Q: What does PBEsol give for As1 Li2 Na1 O4 in Pmn21?
A: The V/N is 11.5 Å³/atom.

Q: What does PET-MAD-S 1.6 (machine-learned potential) give for Ag1 Ru5 Y6 in Immm?
A: The V/N is 20.0 Å³/atom.

Q: What does MACE-MPA-0 (machine-learned potential) give for Ag1 Cd3 Sc8 in C2/m?
A: The V/N is 23.2 Å³/atom.

Task: estimate the PET-MAD-S 1.6 (machine-learned potential) result for Al5 Cu1 Y3 in P-62m.
Answer: V/N 20.3 Å³/atom

Q: What does PBEsol give for FeCoPd2AsP in I212121?
A: The V/N is 12.9 Å³/atom.

Q: What does r2SCAN give for Mg3 O2 S3 Se1 Te2 Zn5 in Pmm2?
A: The V/N is 20.5 Å³/atom.

Q: What does MACE-MPA-0 (machine-learned potential) give for C5 Hf1 Nb2 Ta2 in C2/m?
A: The V/N is 11.5 Å³/atom.

Task: estimate the HSE06 result for Cr1 V3 in C2/m.
Answer: V/N 12.5 Å³/atom

Task: estimate the GAM result for CaY2TiP4 in P2/m.
Answer: V/N 20.9 Å³/atom

Q: What does r2SCAN+D3(BJ) give for As2 O1 S2 in C2 (remark: doubtful: it relaxed to a cell whose proportions differ from the given one's by over 8%)?
A: The V/N is 25.0 Å³/atom.

Q: What does MACE-MPA-0 (machine-learned potential) give for Er1 Ga1 Pd1 in Pnma?
A: The V/N is 19.5 Å³/atom.

Task: estimate the SevenNet-l3i5 (machine-learned potential) result for Er1 Ge1 Ti1 in P4/nmm.
Answer: V/N 20.7 Å³/atom
In experiments on it, the volume is 20.07 Å³/atom (diffraction).

Task: estimate the PET-MAD-S 1.6 (machine-learned potential) result for Ca4 Pd5 Zr1 in P4/mmm.
Answer: V/N 21.0 Å³/atom

Q: What does PBEsol give for C2 S1 Sc4 Se1 in Amm2?
A: The V/N is 15.4 Å³/atom.

Task: estimate the r2SCAN result for Ca1 Cu2 Mg2 in I4/mmm.
Answer: V/N 20.4 Å³/atom

Task: estimate the PBEsol result for La3IrAu in Cmcm.
Answer: V/N 29.0 Å³/atom

Task: estimate the PBEsol result for Rh1 Sc3 in Pnma.
Answer: V/N 20.6 Å³/atom

Task: estimate the r2SCAN0 result for As1 Ba1 P1 Sb1 in Cm.
Answer: V/N 29.6 Å³/atom

Task: estimate the PET-OMat-S (machine-learned potential) result for EuHgPb in P63mc.
Answer: V/N 30.2 Å³/atom

Q: What does PBEsol give for Br4 Cl2 Pd1 Tl2 in I4/mmm?
A: The V/N is 27.3 Å³/atom.

Task: estimate the PBEsol result for Al1 B4 In1 N2 Sb4 in Cm.
Answer: V/N 16.5 Å³/atom

Task: estimate the PBEsol result for Ba2SrSn2Sb4 in C2/m.
Answer: V/N 33.7 Å³/atom

Q: What does r2SCAN+rVV10 give for Ba1 Bi2 O6 in Fddd?
A: The V/N is 17.1 Å³/atom.

Task: estimate the SevenNet-l3i5 (machine-learned potential) result for Ag3 Au5 Sn8 in C2/m.
Answer: V/N 23.8 Å³/atom

Q: What does HSE06 give for Ba1 Cd1 Cr2 O8 in I-4m2?
A: The V/N is 15.5 Å³/atom.

Task: estimate the SevenNet-0 (machine-learned potential) result for BeHg3Te3S in R3m.
Answer: V/N 30.5 Å³/atom

Task: estimate the HSE06 result for NaCuAgPS4 in I-4.
Answer: V/N 20.8 Å³/atom

Task: estimate the r2SCAN result for Co4 Mo1 Rh1 Ru1 Ta1 in Amm2.
Answer: V/N 12.4 Å³/atom

Q: What does r2SCAN give for C4 N4 Nb1 Ta6 W1 in Fmm2?
A: The V/N is 11.0 Å³/atom.

Task: estimate the vdW-DF2 result for P5 Sc4 Ta1 in Immm.
Answer: V/N 19.1 Å³/atom

Task: estimate the r2SCAN result for BaCuBSe3 in C2/m.
Answer: V/N 25.1 Å³/atom

Q: What does PBEsol give for InGa3Al2N4P2 in C2 (remark: doubtful: it relaxed to a cell whose proportions differ from the given one's by over 8%)?
A: The V/N is 14.5 Å³/atom.